Mg₃Co₄Ge₄ (space group Immm), no spin by r2SCAN → enthalpy of formation -0.06 eV atom⁻¹
LaRu2Al2B (space group P4/mmm) by r2SCAN → cell volume per atom 16.8 Å³ per atom [experiment: volume = 16.73 Å³/atom (295 K, diffraction)]
Na4TlF5 (space group R-3m) by DD-r2SCANH with spin-orbit coupling → Eg^dir − Eg (DD-r2SCANH) 0.46 eV
Ni₆Cd₂B (space group Fm3̄m) by PBE → net magnetization 0.00 μ_B/atom